Formula & Symmetry & System & Theory & Remark & Average volume per atom [Å^3/atom] & observed \\
\hline
Sn₂CaBaO₆ & #44 & - & GGA-PBEsol & - & 13 & - \\
SnGeS₂ & #36 & - & optB88-vdW & - & 24 & - \\
TaAlCa₂O₆ & #87 & - & MACE-MPA-0 (machine-learned potential) & - & 11 & - \\
In3Al3AsSb5 & Pmm2 & - & r²SCAN & - & 31 & - \\
InGaAlN3 & Cm & - & GGA-PBE & - & 13 & - \\
cubic barium difluoride & - & - & GGA-PBE & doubtful & 21 & volume = 19.86 Å³/atom (diffraction) \\
Al₄Ni₃Co & #166 & (0001) plane strained biaxially by +3% & EAM (force field) & - & 12 & - \\
CdAg₂ & #71 & (001) plane strained biaxially by -1.2% & GGA-PBE & - & 19 & - \\
GeSi₉ & #160 & - & GGA-PBE & - & 21 & - \\
SnGeO₄ & #30 & - & LDA & - & 10 & - \\
TaWS₂Se₂ & #156 & - & PBE+D3(BJ) & - & 19 & - \\
Ge₂SbGaTe₅ & #156 & (0001) plane strained biaxially by +0.8% & rev-vdW-DF2 & - & 29 & - \\
Al₂Ga₂SbAs₃ & #8 & - & PET-OMat-S (machine-learned potential) & - & 25 & - \\
Sn₂CSi & #156 & - & PET-MAD-S 1.6 (machine-learned potential) & - & 21 & - \\
elemental silver & #12 & (001) plane strained biaxially by -1.2% & SCC-DFTB (tight binding) & - & 19 & unstrained Ag (Fm-3m): volume = 17.06 Å³/atom (diffraction) \\
Cu₄Ni & #12 & - & PET-OMAD-S (machine-learned potential) & - & 11 & - \\
C15 Al₂Sr & - & - & PBEsol+D3(BJ) & - & 22 & - \\
tungstic oxide & #61 & - & PET-MAD-S 1.6 (machine-learned potential) & - & 14 & WO3 (P21/c): volume = 13.24 Å³/atom (diffraction) \\
WTa₂CN₂ & #156 & - & GGA-PBEsol & - & 11 & - \\
Mo₂TiHfSi₈ & #6 & - & r²SCAN & - & 15 & - \\
HfZrO4 & P-4m2 & -1% uniaxial strain along [100] & PET-OMAD-S (machine-learned potential) & - & 11 & - \\
NbTa₂Rb₃O₉ & #164 & - & SevenNet-l3i5 (machine-learned potential) & - & 14 & - \\
Pb₂PNbO₆ & #25 & - & MACE-MPA-0 (machine-learned potential) & - & 15 & - \\
MoW₂O₉ & #65 & (010) plane strained biaxially by +1% & vdW-DF-cx & - & 15 & - \\
Ti2CN & P4/mmm & - & MACE-MPA-0 (machine-learned potential) & - & 10 & - \\
TaAlSn₂O₆ & #123 & - & MACE-MPA-0 (machine-learned potential) & - & 12 & - \\
Sn₃Ge₃N₈ & #174 & (0001) plane strained biaxially by -1% & SevenNet-l3i5 (machine-learned potential) & - & 15 & - \\
AlGaP₂ & #115 & (001) plane strained biaxially by -0.5% & GFN1-xTB (tight binding) & - & 22 & - \\
MnMgO₂ & #156 & - & rigid-ion Morse (force field) & not the ground state & 13 & - \\
Hg2SeTe & P3m1 & - & GGA-PBE & - & 34 & - \\
MnFeCo2Ni4 & Pmm2 & - & MEAM (force field) & - & 11 & - \\
TaZrHf₂O₈ & #25 & - & GGA-PBE & - & 11 & - \\